dirubidium chromate (space group Pnma, No. 62) by HSE06 hybrid DFT -> calculated least direct gap 4.60 eV
cadmium indium sulfide (Cd<sub>3</sub>In<sub>2</sub>S<sub>6</sub>) (space group R3, No. 146) by HSE06 hybrid DFT -> calculated least direct gap 2.28 eV
cesium beryllium borate fluoride (space group R32, No. 155) by r²SCANh -> calculated least direct gap 7.57 eV, calculated band gap with spin-orbit coupling 7.55 eV, density 3.37 g/cm³, energy above competing phases -28 meV/atom; vs measured: optical gap 8.23 eV (UV absorption edge)
HgAl2Te4 (space group I-4) by HSE06 hybrid DFT -> calculated least direct gap 1.96 eV, calculated band gap with spin-orbit coupling 1.67 eV
Ga<sub>2</sub>Si<sub>2</sub>O<sub>7</sub> (space group P-1, No. 2) by HSE06 hybrid DFT -> calculated least direct gap 6.02 eV
CaAlGeH (space group P4/nmm, No. 129) by HSE06 hybrid DFT -> calculated least direct gap 0.16 eV
AgIn3As2S2 (space group P-4m2) by HSE06 hybrid DFT -> calculated least direct gap 0.68 eV
Ag<sub>2</sub>HgSnSe<sub>2</sub>S<sub>2</sub> (space group C2, No. 5) by HSE06 hybrid DFT -> calculated least direct gap 0.73 eV
wurtzite-stannite Cu2ZnGeS4 (space group Pmn21) by r²SCANh -> calculated least direct gap 1.67 eV, calculated band gap with spin-orbit coupling 1.66 eV, density 4.40 g/cm³, energy above competing phases 5 meV/atom; vs measured: smallest direct gap 2.38 eV (300 K, electrolyte electroreflectance), band gap 2.04 eV (orthorhombic), density 4.35 g/cm³ (orthorhombic)
PbFCl-type lanthanum fluoroselenide (space group P4/nmm, No. 129) by HSE06 hybrid DFT -> calculated least direct gap 1.99 eV; vs measured: band gap 2.3 eV (powder, diffuse reflectance)
wurtzite-derived Mg<sub>2</sub>SbN<sub>3</sub> (space group Cmc2<sub>1</sub>, No. 36) by HSE06 hybrid DFT -> calculated least direct gap 2.73 eV
Y2TeS2 (space group Immm) by HSE06 hybrid DFT -> calculated least direct gap 2.90 eV
Rh2O3(II)-type diindium trioxide by HSE06 hybrid DFT -> calculated least direct gap 2.53 eV, calculated band gap with spin-orbit coupling 2.53 eV, density 7.52 g/cm³, energy above competing phases 51 meV/atom; vs measured: In2O3 (D5_3, Ia-3): density 7.179 g/cm³; In2O3 (Ia-3): band gap 2.62 eV (single crystal, indirect forbidden transition, optical absorption); In2O3 (cubic, Ia-3): band gap 2.8 eV
VO (space group Pmmn) by r²SCANh -> calculated least direct gap 3.25 eV, density 5.66 g/cm³; vs measured: VO (rock-salt, Fm-3m): density 5.55 g/cm³ (298 K, highly defective lattice with vacancies, pyknometry)
Ga2SiTe (space group I-42d) by HSE06 hybrid DFT -> calculated least direct gap 1.56 eV, calculated band gap with spin-orbit coupling 1.29 eV
Tl<sub>2</sub>Cd<sub>2</sub>TeO<sub>6</sub> (space group C2/m, No. 12) by HSE06 hybrid DFT -> calculated least direct gap 2.69 eV, calculated band gap with spin-orbit coupling 2.17 eV, density 7.73 g/cm³, energy above competing phases 37 meV/atom
strontium magnesium antimonide (SrMg<sub>5</sub>Sb<sub>4</sub>) (space group P-3m1, No. 164) by HSE06 hybrid DFT -> calculated least direct gap 1.83 eV
Mg<sub>5</sub>Te<sub>4</sub>S (space group I-4, No. 82) by HSE06 hybrid DFT -> calculated least direct gap 3.30 eV
AuAsO<sub>4</sub> (space group C2/c, No. 15) by HSEsol -> calculated least direct gap 3.94 eV, density 6.04 g/cm³, energy above competing phases -49 meV/atom
hafnium trisulphide (space group P2<sub>1</sub>/m, No. 11) by HSE06+D3 -> calculated least direct gap 1.97 eV, density 5.83 g/cm³, energy above competing phases -75 meV/atom; vs measured: density 5.7 g/cm³; HfS3 (monoclinic ZrSe3-type, P21/m): smallest direct gap 2.3 eV (nanostructure, UV-vis-NIR absorption)
zirconium trisulphide (space group P2<sub>1</sub>/m, No. 11) by HSE06 hybrid DFT -> calculated least direct gap 2.06 eV; vs measured: smallest direct gap 2.57 eV (ZrSe3 type, single crystal, E perpendicular to b, optical absorption)
dipotassium ditelluride (space group P6<sub>3</sub>/mmc, No. 194) by HSE06 hybrid DFT -> calculated least direct gap 1.46 eV
lithium borocarbide (space group P6<sub>3</sub>/mmc, No. 194) by HSE06 hybrid DFT -> calculated least direct gap 1.95 eV
In2SnTe (space group I-42d) by HSE06 hybrid DFT -> calculated least direct gap 0.34 eV
potassium beryllium phosphide (KBe<sub>4</sub>P<sub>3</sub>) (space group P4/mmm, No. 123) by HSE06 hybrid DFT -> calculated least direct gap 1.62 eV, density 2.23 g/cm³, energy above competing phases -47 meV/atom
gold chromium oxide (AuCrO<sub>4</sub>) (space group P-1, No. 2) by r²SCAN+U -> calculated least direct gap 0.83 eV, calculated band gap with spin-orbit coupling 0.83 eV
YAsP<sub>4</sub> (space group P2<sub>1</sub>/m, No. 11) by HSE06 hybrid DFT -> calculated least direct gap 1.27 eV
calcium beryllium nitride (Ca<sub>2</sub>BeN<sub>2</sub>) (space group I4/mmm, No. 139) by HSE06 hybrid DFT -> calculated least direct gap 2.08 eV
AgAl<sub>3</sub>As<sub>2</sub>Te<sub>2</sub> (space group P-4m2, No. 115) by HSE06 hybrid DFT -> calculated least direct gap 1.66 eV
barium gallium oxide (Ba<sub>3</sub>Ga<sub>2</sub>O<sub>6</sub>) (space group I4/mmm, No. 139) by HSE06 hybrid DFT -> calculated least direct gap 2.95 eV
KPrTe2 (space group R-3m) by HSE06 hybrid DFT (remark: 4f levels left out) -> calculated least direct gap 2.71 eV, calculated band gap with spin-orbit coupling 1.64 eV
lanthanum yttrium scandium oxide (LaY<sub>3</sub>Sc<sub>4</sub>O<sub>12</sub>) (space group Pm, No. 6) by r2SCAN meta-GGA -> calculated least direct gap 4.84 eV